Simulation summary

Sc2TiSiO7 (space group Cm), -1.2% isotropic strain within the (001) plane | DFT (PBE) | volume: 12.5 Å³ per atom
Fe-Co-Ni compound Fe2CoNi (space group P4/mmm) | SCAN | density of states within about 0.4 eV of the Fermi level: 0.801 states/eV per atom | spin polarisation near the Fermi level: -66.46 % | largest spin moment on one atom: 2.987 μB
InGaAl2Se6 (space group R3), +2.25% shear strain between [0001] and [1-100] | PET-OMat-S (machine-learned potential) | energy relative to the unstrained cell: 0.630 meV/atom | shear stress: 0.408 GPa
GaAl3AsSb3 (space group Cm), -1% isotropic strain within the (100) plane | PBE+D3(BJ) | electron effective mass: 0.07 electron masses
Cr3NbN4 (chromium niobium nitride) (space group P4/mmm), same cell size and shape as Ti3NbN4 | DFT (PBE) | mean distance from the Cr site to its 6 nearest neighbours: 2.142 Å
cobaltous sulfate (CoSO4) (space group Cmcm), -2.4% isotropic strain within the (100) plane | DFT (r2SCAN) | volume: 10.7 Å³ per atom; vs observed: unstrained CoSO4 (Pnma): volume 11.45 Å³/atom (diffraction)
SiGeO4 (space group P63mc) | DFT (PBE) (remark: doubtful) | hole mass (harmonic mean over directions): 1.871 m_e
Pb2ZrHfO6 (lead zirconium hafnium oxide) (space group R3m), -0.8% strain applied along the [0001] axis | DFT (r2SCAN) (remark: doubtful) | shortest distance from Pb to its first shell of neighbours: 2.436 Å | longest distance from Pb to its first shell of neighbours: 2.443 Å
Pd-Cu-Sn compound PdCu5Sn6 (space group P-3m1) | rSCAN (remark: doubtful: it includes the strain energy of another functional's geometry) | formation energy: -0.07 eV per atom
ordered W0.25Mo0.75 (space group R-3m), +1.2% strain applied along the [1-100] axis | PET-MAD-S 1.6 (machine-learned potential) | energy relative to the unstrained cell: 1.859 meV/atom | uniaxial stress, positive in tension: 3.110 GPa
Y2TaNbO8 (yttrium tantalum niobium oxide) (space group C2) | DFT (PBE) | shortest distance from Nb to its first shell of neighbours: 1.846 Å | longest distance from Nb to its first shell of neighbours: 1.936 Å
ordered Hf0.5Ti0.5O2 (space group P-4m2), 12 GPa | DFT (PBEsol) (remark: doubtful) | hole mass (harmonic mean over directions): 1.380 m_e
Sr2PbTiO6 (space group I4/m) | mBJ | electron effective mass: 0.41 electron masses
Au2PbPSb (space group Amm2) | DFT (PBEsol) | density: 9.938 g/cm³ | mean distance to the nearest neighbour: 2.486 Å | lattice constant a: 11.93 Å | lattice constant b: 3.519 Å | lattice constant c: 12.00 Å | mean distance from the Pb site to its first shell of neighbours: 3.166 Å
InBSb2 (space group P-4m2) | DFT (PBEsol) | lattice constant a: 4.057 Å | lattice constant c: 6.173 Å | density: 6.032 g/cm³ | mean distance to the nearest neighbour: 2.465 Å | shortest distance from In to its first shell of neighbours: 2.755 Å | longest distance from In to its first shell of neighbours: 2.755 Å
bismuth monotelluride (BiTe) (space group R-3m), +1.5% isotropic strain within the (0001) plane | DFT (PBEsol) (remark: doubtful) | energy relative to the unstrained cell: 2.580 meV/atom